Simulation summary

1. Ti6NO (P-31c, #163), neutral B in an interstitial position (B(i)), 64-atom cell: DFT-PBEsol density of electronic states g(E) within roughly 0.4 eV on either side of the Fermi level 0.734 states/eV per atom
2. AuSn (100) (Pnma, #62), 4.3 Å film: DFT (r2SCAN) work function φ 4.39 eV
3. Na2SiTeO6 (R3, #146), Ta-for-Te substitution (Ta(Te)), 1 in 4: DFT (r2SCAN) total spin magnetic moment of the cell 1 μ_B, largest single-site spin moment (m_max) 0.130 μ_B
4. YMnPdSi2 (I-4m2, #119): optPBE-vdW density of electronic states g(E) within roughly 0.2 eV on either side of the Fermi level 0.606 states/eV per atom
5. Ti3AlC (Pm-3m, #221), Pb-for-Al substitution (Pb(Al)), 1 in 8: HSE03 density of electronic states g(E) within roughly 0.4 eV on either side of the Fermi level 0.531 states/eV per atom
6. Mg6AuZn (100) (I4/mmm, #139), 9.1 Å film: DFT (r2SCAN) mean NN distance 2.856 Å, slab thickness between the outermost nuclei 7.443 Å, minimum interatomic distance 2.719 Å
7. InPS2Se2 (P1): AK13 calculated width of the largest electronic gap close to E_F 2.807 eV, calculated HOMO-LUMO energy gap ΔE_HL 2.807 eV
8. rhombohedral Bi, substitutional As impurity (As(Bi)), 1 in 32: SCAN+rVV10 (remark: doubtful: it includes the strain energy of another functional's geometry) substitutional energy 0.24 eV
9. Nb5Mo7Pt2Al2 (Pm), neutral Al vacancy (next to 7 Mo and 5 Nb), 32-atom cell, from the pure elements: DFT (r2SCAN) defect formation enthalpy ΔH_f 4.26 eV
10. YAuGa6 (P4/mmm, #123), neutral Y-on-Ga antisite defect (Y(Ga)) (next to 5 Ga), 32-atom cell, from the pure elements: DFT (r2SCAN) defect formation enthalpy ΔH_f 0.36 eV
11. C40 CrSi2, Mo-for-Cr substitution (Mo(Cr)), 1 in 9: hybrid DFT (HSE06) substitutional energy -1.09 eV
12. MgAuCu2 (100) (I4/mmm, #139), 5.8 Å film: DFT (r2SCAN) calculated band gap 0.00 eV
13. ZrRu2Si2 (100) (I4/mmm, #139), 4.1 Å film: vdW-DF2 density of electronic states g(E) within roughly 0.2 eV on either side of the Fermi level 1.122 states/eV per atom
14. Pd2Ni12Ge7 (P-6, #174), neutral Ge vacancy (V(Ge)) (site 3 of 3), 42-atom cell, from the pure elements: PET-OMat-S (machine-learned potential) defect formation enthalpy ΔH_f 2.25 eV
15. Au2Cu (P-62m, #189): DFT (r2SCAN) atomic volume 15.6 Å3/atom
16. Nb2V3Fe (R-3m, #166): SCAN+rVV10 density of electronic states g(E) within roughly 0.4 eV on either side of the Fermi level 0.970 states/eV per atom
17. K2CaSnO4 (P2/m, #10), neutral K vacancy (V(K)) (site 1 of 2), 32-atom cell, from the pure elements: DFT (r2SCAN) defect formation enthalpy ΔH_f 3.26 eV
18. MnFeSi (P3m1), neutral Si-on-Fe antisite (next to 2 Mn and 6 Si), 36-atom cell, from the pure elements: DFT-PBEsol (remark: not the ground state) defect formation enthalpy ΔH_f 2.02 eV
19. μ-Ta7Ni6, W-for-Ta substitution (W(Ta)) (15-fold site), 1 in 28: r2SCAN+SOC density of electronic states g(E) within roughly 0.4 eV on either side of the Fermi level 0.885 states/eV per atom
20. Ni8N (Fm-3m), (111) surface, 8.2 Å film: hybrid DFT (HSE06) net magnetization 0.71 μ_B/atom
21. α-Zn3V2O8, Ir-for-Zn substitution (Ir(Zn)) (site 2 of 2), 1 in 6: DFT (LDA) total spin magnetic moment of the cell 1 μ_B, largest single-site spin moment (m_max) 0.300 μ_B
22. Mg2CdSe2Te (Cmc21), (100) surface, 19.6 Å film: DFT (r2SCAN) γ_surf 0.47 J/m^2
23. Au2Cu8Si, film, in (100) orientation,, about 13 Å thick (on the ordered crystal's own axes), with Li for the outermost Au: DFT-PBEsol work function φ 3.07 eV
24. ordered Sc0.5Ga0.5N (R-3m, #166), neutral Sc vacancy (V(Sc)), 28-atom cell: DFT-PBEsol (remark: doubtful) total spin magnetic moment of the cell 0.269 μ_B, largest single-site spin moment (m_max) 0.027 μ_B
25. K3LaBr6 (R-3, #148), Sr-for-K substitution (Sr(K)) (site 1 of 2), 1 in 12: DFT (r2SCAN) unit-cell edge length a 8.272 Å, cell parameter along the c axis 20.62 Å, avg. dopant–NN distance (6 neighbors) 3.088 Å, volumetric strain based on volume per atom -0.410 %
26. Zn3Se2Te (I-4m2, #119): hybrid DFT (HSE06) calculated width of the largest electronic gap close to E_F 2.058 eV, calculated HOMO-LUMO energy gap ΔE_HL 2.058 eV
27. Ta6VFe (I4/mmm), (100) surface, 8.9 Å film: DFT-PBEsol γ_surf 2.67 J/m^2
28. Mo2Rh2Pt5 (100) (C2/m, #12), 12.4 Å film: r2SCAN+SOC density of electronic states g(E) within roughly 0.2 eV on either side of the Fermi level 0.929 states/eV per atom
29. Cs3AuO (P63/mmc): DFT (r2SCAN) unit-cell edge length a 7.864 Å, cell parameter along the c axis 7.095 Å, ρ 5.346 g/cm³, mean NN distance 3.035 Å, minimum interatomic distance 2.810 Å; vs experiment: a = 7.83, c = 7.06 Å (diffraction)
30. Sc2Pd2Pt2Zn3 (Cm, #8): PET-OMat-S (machine-learned potential) atomic volume 16.0 Å3/atom
31. MnTi3C2As2 (P3m1), neutral As interstitial, 32-atom cell: PBEsol+DMFT largest local d moment surviving at long times in the paramagnet 1.681 μ_B, largest instantaneous d-electron local moment 2.454 μ_B
32. ordered MoAs0.75P0.25 (Pm, #6), Si-for-As substitution (Si(As)) (site 1 of 3), 1 in 12: DFT (r2SCAN) unit-cell edge length a 5.912 Å, lattice parameter b 3.343 Å, cell parameter along the c axis 6.371 Å, avg. dopant–NN distance (8 neighbors) 2.612 Å, volumetric strain based on volume per atom -0.603 %